Computed values

Crystal, Symmetry, System, Method, Volume [Å³ per atom], lab value
O₆Ta₂Ti, "P4₂/mnm, #136", -, r²SCAN, 12, -
Ni₀.₈₇₅Mg₀.₁₂₅O, "Fm3̄m, #225", random solid solution, r2SCAN+U, 9, -
GaSb0.622As0.378, F-43m, random alloy, r2SCAN+rVV10, 26, -
Sc₀.₂₅Y₀.₇₅VO₄, "I4₁/amd, #141", random solid solution, r²SCAN, 13, -
Ca0.1Sr0.9MoO4, I41/a, random alloy, r²SCAN, 14, -
Cr0.5Zr0.5B2, P6/mmm, random alloy, r²SCAN, 9, -
GaNiZr, "P6̄2m, #189", -, r²SCAN, 16, -
topaz-type Al₂F₂GeO₄, -, -, r²SCAN, 10, "volume = 10.11 Å³/atom (302 K, diffraction)"
Zr₅Ge₀.₇₅Ir₂.₂₅, "P6₃/mcm, #193", random solid solution, r²SCAN, 20, -
Ta₀.₅Zr₀.₅Ir₃, "Pm3̄m, #221", random solid solution, r²SCAN, 15, -
AlMoO₃, "P2₁/m, #11", -, r2SCAN+U, 12, -
Ca₆NZn₁₆, "Im3̄m, #229", -, r²SCAN, 18, -
Ga₀.₉₃₈Cu₀.₀₆₂N, "P6₃mc, #186", random solid solution, r²SCAN, 11, -
Ca2La2Pd15, R-3m, -, r²SCAN, 18, -
Zn₀.₆₂₅Cu₀.₃₇₅O, "P6₃mc, #186", random solid solution, r²SCAN, 12, -
CeCl₅Pu, "P2₁/m, #11", -, r2SCAN+rVV10, 27, -
Ag0.5Cu0.5AlO2, R-3m, random alloy, r²SCAN, 10, -
HgS₀.₈₈₁Te₀.₁₁₉, "P3₂21, #154", random solid solution, r2SCAN+rVV10, 25, -
OsBr2Cl6, P21/c, -, r2SCAN+rVV10, 28, -
As₀.₂Sb₁.₈Te₃, "R3̄m, #166", random solid solution, r2SCAN+rVV10, 32, -
MnS₄Sn, "P2/m, #10", -, r2SCAN+rVV10, 21, -
As₂CuDy, "P4/nmm, #129", -, r²SCAN, 19, "volume = 18.57 Å³/atom (295 K, diffraction)"
Gd₀.₇₅Ca₀.₂₅TiO₃, "Pnma, #62", random solid solution, r2SCAN+U, 12, -
Sr0.938Cr0.062O, Fm-3m, random alloy, r²SCAN, 17, -
K2NiF4-type FeO₄Sr₂, -, -, r2SCAN+U, 13, -
Hf₀.₇₃₃Np₀.₂₆₇N, "Fm3̄m, #225", random solid solution, r²SCAN, 12, -
RuAl₀.₅Hf₀.₅, "Pm3̄m, #221", random solid solution, r²SCAN, 15, -
CuAu-ordered In₀.₅Ga₀.₅P, -, -, r²SCAN, 23, -
2H-BaNiO3, P63/mmc, -, r2SCAN+U, 13, volume = 13.20 Å³/atom (diffraction)
nickel disulphide (NiS₂), "P2₁/c, #14", -, r2SCAN+rVV10, 16, "NiS2 (Pa-3): volume = 15.24 Å³/atom (135 K, diffraction)"
Sb1.875In0.125S3, Pnma, random alloy, r2SCAN+rVV10, 25, -
Ir0.254Pt0.746, Fm-3m, random alloy, r²SCAN, 15, -